LAK run on tetragonal Li₂MgCdAs₂ in No. 115 finished: volume = 20.8 Å³ per atom
HSE06 run on tetragonal InAlGe₂ in No. 123 (remark: doubtful: it relaxed to a cell whose proportions differ from the given one's by over 8%) finished: volume = 20.6 Å³ per atom
PET-MAD-S 1.6+D3(BJ) (machine-learned potential) run on tetragonal GaAl₂P₃ in No. 119, ε_biax = -1% in the (001) plane finished: volume = 19.9 Å³ per atom
HSE06 run on TiCu2Pd in P4/mmm finished: volume = 14.2 Å³ per atom
PET-MAD-S 1.6 (machine-learned potential) run on orthorhombic barium azide in No. 70 finished: volume = 17.3 Å³ per atom
optB88-vdW run on tetragonal copper aluminum sulfide in No. 84 finished: volume = 23.5 Å³ per atom; vs measured: CuAlS2 (I-42d): volume 18.38 Å³/atom (diffraction)
OFR2 run on rhombohedral SrRuPb₂O₆ in No. 148 finished: volume = 14.6 Å³ per atom
r2SCAN+SOC run on cubic Rb₂MgCdF₆ in No. 225, ε_biax = +2.25% in the (001) plane finished: volume = 15.6 Å³ per atom
r2SCAN run on tetragonal LaZn₂Al₂ in No. 139 finished: volume = 19.8 Å³ per atom; vs measured: volume 20.29 Å³/atom (diffraction)
PET-OMat-S+D3(BJ) (machine-learned potential) run on hcp Ar in P63/mmc, at 8 GPa finished: volume = 27.5 Å³ per atom
PBEsol run on SrCu2SiTe4 in I222 (remark: doubtful: it relaxed to a cell whose proportions differ from the given one's by over 8%) finished: volume = 27.5 Å³ per atom
r2SCAN run on orthorhombic MgHfZnGa in No. 47 finished: volume = 17.3 Å³ per atom
PBEsol run on rhombohedral BaSr₂V₂O₈ in No. 160 finished: volume = 14.5 Å³ per atom
PET-OMat-S (machine-learned potential) run on trigonal VWCN in No. 156, uniaxial strain ∥ [112̄0]: +1.6% finished: volume = 9.9 Å³ per atom
LDA run on trigonal TaWSe₃Te in No. 156 finished: volume = 21.4 Å³ per atom
PET-OMat-S (machine-learned potential) run on cubic Mn₄Co₄BiSb₃ in No. 215 finished: volume = 16.7 Å³ per atom
LAK run on cubic IrCu₂Al in No. 216 finished: volume = 13.2 Å³ per atom
r2SCAN run on orthorhombic Sr₄SeTe₃ in No. 65 finished: volume = 36.0 Å³ per atom
PBEsol run on tetragonal Rb₂Sc₂F₄Br₃Cl in No. 107, ε_biax = -3% in the (001) plane finished: volume = 23.2 Å³ per atom
PET-OMAD-S (machine-learned potential) run on trigonal PtIr₂ in No. 164 finished: volume = 14.4 Å³ per atom
PET-MAD-S 1.6 (machine-learned potential) run on GaInAsSb in P3m1 finished: volume = 28.7 Å³ per atom
SevenNet-l3i5 (machine-learned potential) run on elpasolite cesium sodium yttrium fluoride finished: volume = 19.5 Å³ per atom
LDA run on tetragonal CoPtSi₄ in No. 123, under 3 GPa pressure finished: volume = 13.7 Å³ per atom
HSE06 run on Si2Ge3C in Imm2 finished: volume = 17.8 Å³ per atom
optB88-vdW run on orthorhombic V₅Au in No. 65 finished: volume = 14.0 Å³ per atom
HSE06+D3(BJ) run on InAlGa2TeSe3 in Cm, +0.8% biaxial strain in the (100) plane finished: volume = 26.4 Å³ per atom
HISS run on ScAgGa in P-6m2, -0.75% uniaxial strain along [1-100] finished: volume = 18.5 Å³ per atom
r2SCAN run on rhombohedral YZnPO in No. 166 finished: volume = 16.4 Å³ per atom
HSEsol run on Ag2GeTe2S in Cmc21 finished: volume = 26.9 Å³ per atom
SevenNet-l3i5 (machine-learned potential) run on orthorhombic CdPb₂S₃ in No. 71, ε_biax = +0.8% in the (001) plane finished: volume = 25.2 Å³ per atom
r2SCAN+rVV10 run on V4CrNi in P4/mmm finished: volume = 12.3 Å³ per atom
PBEsol run on cubic LiVCoAl in No. 216 finished: volume = 11.6 Å³ per atom